Sn3GeO8 [R-3] by PBE (remark: without LO-TO splitting) => highest Γ-point phonon frequency 637 cm-1
Al3As2Sb [I-4m2], +1% biaxial strain in the (001) plane by PBE (remark: doubtful) => static εr 12.7
CsTlF3 [#225], (110) in-plane biaxial strain of +0.8% by HSE06@PBE => calculated VBM–CBM gap 3.35 eV
ZnCdSi2O6 [#8], (010) in-plane biaxial strain of -1.5% by PBE+D3 => CBM effective mass 0.32 m0
Ti3Nb2N5 [#166], (10-10) in-plane biaxial strain of +1.6% by PET-OMAD-S (machine-learned potential) => volume per atom 10.0 Å3/atom
HfZrO4 [#115], (100) in-plane biaxial strain of -1.5% by LAK => volume per atom 11.2 Å3/atom
TiGeSiO6 [#3], uniaxially strained by -3.6% along [001], zero transverse strain by PBEsol => calculated VBM–CBM gap 4.38 eV
Ni4GeSi [#31] by PBEsol => density of states within about 0.4 eV of the Fermi energy 0.434 states/eV per atom
Ti7Cu3Al4 [#99], (001) plane strained biaxially by -3%, remaining dimensions unchanged by PBE => magnetic moment 0.00 μB/atom
CuSbS2 [R3m], at 4 GPa by r²SCAN => cell parameter a 3.579 Å, cell parameter along the c axis 22.09 Å, volumetric mass density 5.070 g/cm3, avg. NN distance rNN 2.315 Å, minimum first-shell distance around Sb 2.688 Å, maximum distance from Sb to its first-shell neighbors 2.746 Å [expt.: CuSbS2 (orthorhombic, Pnma) at ambient pressure: density = 4.98 g/cm³]
Sb2SeTe2 [#160] by PBE+D3(BJ) (remark: without LO-TO splitting) => highest Γ-point phonon frequency 179 cm-1 [expt.: Sb2SeTe2 (rhombohedral tetradymite-type, R-3m): highest zone-centre phonon = 168 cm⁻¹ (300 K, polarised micro-Raman)]
Cr2WMoN4 [#8], (100) in-plane biaxial strain of -1.2% by PET-OMat-S (machine-learned potential) => energy difference ΔE with respect to the unstrained lattice 4.020 meV/atom, average in-plane stress (tensile positive) -6.387 GPa
YNi2Si2 [I4/mmm] by r²SCAN => density of states within about 0.2 eV of the Fermi energy 0.577 states/eV per atom
AuCuO4Br2, sheet by LDA+U => direction-averaged hole mass mh (harmonic mean) 0.846 m0
W2CrO9 [Cmmm] by r²SCAN => density of states within about 0.4 eV of the Fermi energy 0.231 states/eV per atom
GeSe2 [#122], uniaxially strained by +4.5% along [001], zero transverse strain by PET-OMat-S (machine-learned potential) (remark: without LO-TO splitting) => highest Γ-point phonon frequency 273 cm-1
antifluorite Mg2Sn [#225], using the Mg2Pb cell parameters by PET-OMAD-S (machine-learned potential) (remark: without LO-TO splitting) => highest Γ-point phonon frequency 197 cm-1 [expt.: unstrained Mg2Sn (antifluorite, Fm-3m): highest zone-centre phonon = 221 cm⁻¹ (ceramic, 300 K, Raman spectroscopy)]
distorted antiperovskite Ca3NAs, (010) in-plane biaxial strain of +1% by PET-MAD-S 1.6 (machine-learned potential) => volume per atom 21.6 Å3/atom [expt.: unstrained Ca3NAs (Pnma): volume = 21.54 Å³/atom (diffraction)]
Hf2Zr2C3P [#166] by optB88-vdW => volume per atom 14.2 Å3/atom
WTeSe, 2D slab, biaxially strained in plane by +2.25% by PET-OMat-S (machine-learned potential) => lowest ω_opt(Γ) (< 0 if imaginary) 74.59 cm-1
GeGa2Te4 [#166], at 1.5 GPa by rev-vdW-DF2 => density of states within about 0.2 eV of the Fermi energy 0.553 states/eV per atom
W5B2Si [#140] by LDA (remark: doubtful: it includes the strain energy of another functional's geometry) => ΔHf -0.31 eV per atom
Pb2TiHfO6 [#25], (001) plane strained biaxially by -3%, remaining dimensions unchanged by PBE (remark: doubtful) => CBM effective mass 0.95 m0
AgTlBi2O7 [#119], at 2.5 GPa by PBEsol => cell parameter a 4.180 Å, cell parameter along the c axis 18.20 Å, volumetric mass density 8.798 g/cm3, avg. NN distance rNN 2.152 Å, average Tl-site bond length (8 nearest neighbors) 2.631 Å
BaMnCu9As4 [#12] by PBE => largest on-site spin moment 3.550 Bohr magnetons
BiSbI6, 2D slab by LDA => CBM effective mass 0.47 m0
HfZr4Se10 [I4/m] by SevenNet-0 (machine-learned potential) => lowest ω_opt(Γ) (< 0 if imaginary) 46.67 cm-1
wurtzite GaSb by LDA => volume per atom 27.8 Å3/atom
A-type Lu2O3 by revPBE+D3 => calculated VBM–CBM gap 3.80 eV [expt.: Lu2O3 (Ia-3): band gap = 5.79 eV (optical spectra)]
InGaAlP3 [#156] by PBE+D3(BJ) => calculated VBM–CBM gap 1.17 eV
CoAl [#12] by PBE => density of states within about 0.2 eV of the Fermi energy 0.690 states/eV per atom, spin polarization near EF -24.77 %, largest on-site spin moment 0.555 Bohr magnetons
ScInN2 [P4/mmm], at 4.5 GPa by HSEsol => calculated VBM–CBM gap 1.53 eV